Simulation summary

Within r²SCAN+rVV10, the (1 3 0) facet of Ho₄AlSe₂ [Cmcm] is found to have a γ_surf of 0.98 J m-2.

Within r2SCAN meta-GGA, Mn6CoRu [P4/mmm] is found to have a magnetization M of 1.12 Bohr magnetons per atom.

Within r2SCAN meta-GGA, Fe13Zn3 [Pm-3m] is found to have a formation energy per atom of 0.02 eV/atom.

Within r2SCAN meta-GGA, BiZnO2Cl [P21/m] is found to have a bulk modulus B of 41 GPa.

L10 MnGa [P4/mmm] was studied in revTPSS, where its formation energy per atom equals -0.25 eV/atom.

KNa₂Mg₂H₇ [I4/mmm] was studied in r²SCAN+rVV10, where its formation energy per atom equals -0.32 eV/atom.

Within r²SCAN+U, GeVO₄ [I4₁md] is found to have a maximum local magnetic moment of 0.82 μ_B, a magnetization of 0.00 T and an energetic preference for ferromagnetism over the lowest-lying alternative ordering of -2 meV per magnetic atom.

NiAlW₂O₈ [P2] was studied in r²SCAN+U, where its volume per atom equals 10.4 Å3/atom.

Cu₆ZrWS₈ [F4̄3m] was studied in r²SCAN+rVV10, where its magnetization M equals 0.00 Bohr magnetons per atom.

MgCd₂S₃ [Imm2] was studied in r²SCAN+rVV10, where its modulus of rigidity equals 17 GPa and its E equals 48 GPa.

murdochite-type Mg₆MnO₈ was studied in r2SCAN meta-GGA, where its bulk modulus B equals 152 GPa.

The (11-23) surface of Sr3Co2O6 [R-3c] was studied in r2SCAN meta-GGA, where its γ_surf equals 0.95 J m-2.

Within HSE06 hybrid DFT, SbSeBr [Pnma] is found to have a calculated minimum direct band gap of 2.14 eV.

In the lab, FeTi4S8 (C2/m) shows a volume of 17.82 Å³/atom (diffraction). FeTi₄S₈ [C2/m] was studied in r2SCAN meta-GGA, where its volume per atom equals 18.0 Å3/atom.

Within r²SCAN+U, V₄Mo₂O₁₃ [C2/m] is found to have a volume per atom of 12.2 Å3/atom.

Within r²SCAN+U, Li₃FeIn₂O₆ [C2/m] is found to have a modulus of rigidity of 55 GPa and an E of 141 GPa.

Within r²SCAN+U, V9O17 [P-1] is found to have a modulus of rigidity of 105 GPa and an E of 271 GPa.

The (1 0 0) facet of Sc₂Zr [C2/m] was studied in r2SCAN meta-GGA, where its γ_surf equals 1.22 J m-2.

Within r2SCAN meta-GGA, Zr₃AsTe₃ [P6₃/m] is found to have a density of 5.94 g/cm^3, a ΔE vs. competing phases of 4 meV/atom, an E_coh per atom of 4.97 eV/atom and a N(EF) of 0.54 per eV per atom.

Within DFT (PBEsol), the (0 1 1) facet of CoIn₂ [Fddd] (spin-paired calculation) is found to have a γ_surf of 0.93 J m-2.

Experiment gives V3O5 (P2/c) a formation enthalpy of -465 kcal/mol (298 K). Within HSE06 hybrid DFT, V3O5 [P2/c] is found to have a formation energy per atom of -2.72 eV/atom.

Within r²SCAN+rVV10, LiYAsH [P4/nmm] is found to have a density of 4.19 g/cm^3, a ΔE vs. competing phases of 83 meV/atom, an E_coh per atom of 3.91 eV/atom and a N(EF) of 0.02 per eV per atom.

The (1 0 2̄) facet of C₆H₅OF [P2₁] was studied in r²SCAN+rVV10, where its γ_surf equals 0.12 J m-2.

CaNi4P3 [Pnma] was studied in r2SCAN meta-GGA, where its magnetization M equals 0.00 Bohr magnetons per atom.